Formula, Space group, observed, Method, Result
AlH3, Pm-3m, "AlH3 (Pnnm): volume = 9.52 Å³/atom (293 K, diffraction)", r²SCAN, cell volume per atom 9.7 A^3/atom
BaMg2NiH8, R-3m, -, r²SCAN+rVV10, formation enthalpy -0.34 eV per atom